DFT results

compound; space group; system; functional; remark; mean atomic volume [Å³ per atom]; measured
Ga4Al2As3P3; P3m1; -; PET-OMAD-S (machine-learned potential); -; 21; -
RhCu2Zn4; I4/mmm; -; OFR2; -; 14; -
La5ScIn2N2; I4/mmm; -; TM; -; 25; -
SiSH2; Cm; -; rev-vdW-DF2; -; 18; -
Ti2TaAl3; Pmmm; -; DFT (PBEsol); -; 16; -
MgTaCu4; F-43m; -; DFT (PBEsol); -; 13; -
SrCu2O2; I41/amd; -; DFT-LDA; -; 14; -
Pb3HgS2Se2; R3m; -; DFT-LDA; -; 24; -
Li4CuNF2; Immm; -; HSE06 hybrid DFT; -; 12; -
Ti2ZnN; C2/m; -; DFT (PBEsol); -; 13; -
Pd2PtSn; P4/mmm; -3% biaxial strain parallel to (001); MS-B86bl; -; 15; -
W2Rh2CuAl3; P4mm; -; vdW-DF-cx; -; 14; -
ScRhZnAu; Pmmm; -; DFT (PBEsol); -; 16; -
HgZn2SeTe2; Imm2; -0.5% uniaxial deformation along [010]; BEEF-vdW; -; 31; -
Cs2PdH3Cl; Amm2; -; PET-MAD-S 1.6+D3(BJ) (machine-learned potential); doubtful: it relaxed to a cell whose proportions differ from the given one's by over 8%; 23; -
L12-ordered Ni3Co; -; +0.8% biaxial strain parallel to (001); SOGGA; -; 10; -
CV2; P-3m1; +3% uniaxial strain along [0001]; AM05; -; 11; unstrained CV2 (Pbcn): volume 10.99 Å³/atom (diffraction)
MgZn4Te5; I-4m2; -; vdW-DF2; -; 33; -
antiperovskite K3OBr; -; -; PET-OMAD-S+D3(BJ) (machine-learned potential); -; 26; -
PtCuSbS2; Cmc21; -; PET-OMat-S (machine-learned potential); -; 19; -
Cd4HgTe5; Imm2; -; PET-MAD-S 1.6 (machine-learned potential); -; 35; -
Sc4TiVNi6; C2/m; -; vdW-DF-C09; -; 14; -
NbZn6Sn; P4/mmm; -; r2SCAN meta-GGA; -; 16; -
Ba2AgAs; Fm-3m; -; MS2; -; 32; -